{"compound": "InSnO₃", "space_group": "P3̄1m", "system": "(0001)-plane biaxial strain: -1.6%", "method": "HSE12", "lowest photon energy hν with α ≥ 10 μm⁻¹ [eV]": 4.029, "reflectance at 589 nm [%]": 10.52, "real part of the complex refractive index at 589 nm": 1.960, "Im(ñ) at 589 nm": 0.000, "real part of the complex refractive index at 193 nm": 1.994, "Im(ñ) at 193 nm": 1.037}
{"compound": "Tl₄CdHgSi₂Te₈", "space_group": "P4̄2m", "method": "MVS", "lowest photon energy hν with α ≥ 10 μm⁻¹ [eV]": 2.200, "reflectance at 589 nm [%]": 32.70, "real part of the complex refractive index at 589 nm": 3.627, "real part of the complex refractive index at 193 nm": 1.527, "Im(ñ) at 193 nm": 2.235}
{"compound": "HgBrI", "space_group": "Cmc21", "method": "r2SCAN meta-GGA", "lowest photon energy hν with α ≥ 10 μm⁻¹ [eV]": 3.299, "reflectance at 589 nm [%]": 14.69, "real part of the complex refractive index at 589 nm": 2.243, "Im(ñ) at 589 nm": 0.000, "real part of the complex refractive index at 193 nm": 1.593, "Im(ñ) at 193 nm": 1.427}
{"compound": "Sc2VAsO8", "space_group": "Amm2", "system": "+1.5% biaxial strain in the (001) plane", "method": "GW (G₀W₀@PBEsol)", "lowest photon energy hν with α ≥ 10 μm⁻¹ [eV]": 6.080, "reflectance at 589 nm [%]": 9.472, "real part of the complex refractive index at 589 nm": 1.889, "Im(ñ) at 589 nm": 0.000, "real part of the complex refractive index at 193 nm": 2.645, "Im(ñ) at 193 nm": 0.514}
{"compound": "PSeCl", "space_group": "P2₁/m", "system": "cell parameters taken from AsSeCl", "method": "HSE06+D3(BJ)", "lowest photon energy hν with α ≥ 10 μm⁻¹ [eV]": 2.677, "reflectance at 589 nm [%]": 28.66, "real part of the complex refractive index at 589 nm": 3.298, "Im(ñ) at 589 nm": 0.143, "real part of the complex refractive index at 193 nm": 1.463, "Im(ñ) at 193 nm": 1.969}
{"compound": "anorpiment (arsenious sulfide)", "system": "at 0.5 GPa", "experiment": "As2S3 (amorphous) at ambient pressure: refractive index 2.46 (at 1150 nm, 298 K)", "method": "rev-vdW-DF2", "lowest photon energy hν with α ≥ 10 μm⁻¹ [eV]": 2.240, "reflectance at 589 nm [%]": 34.39, "real part of the complex refractive index at 589 nm": 3.816, "Im(ñ) at 589 nm": 0.261, "real part of the complex refractive index at 193 nm": 1.504, "Im(ñ) at 193 nm": 1.955}
{"compound": "Pb5HgS3Te3", "space_group": "P3m1", "method": "r2SCANh", "lowest photon energy hν with α ≥ 10 μm⁻¹ [eV]": 1.478, "reflectance at 589 nm [%]": 50.43, "real part of the complex refractive index at 589 nm": 5.230, "Im(ñ) at 589 nm": 1.841, "real part of the complex refractive index at 193 nm": 1.137, "Im(ñ) at 193 nm": 1.612}
{"compound": "magnesium orthogermanate", "space_group": "I4/mmm", "experiment": "Mg2GeO4 (Fd-3m): refractive index 1.769 (powder, at 589 nm, grain immersion in white light)", "method": "HSE06 hybrid DFT", "lowest photon energy hν with α ≥ 10 μm⁻¹ [eV]": 6.440, "reflectance at 589 nm [%]": 7.302, "real part of the complex refractive index at 589 nm": 1.741, "Im(ñ) at 589 nm": 0.000, "real part of the complex refractive index at 193 nm": 1.999, "Im(ñ) at 193 nm": 0.149}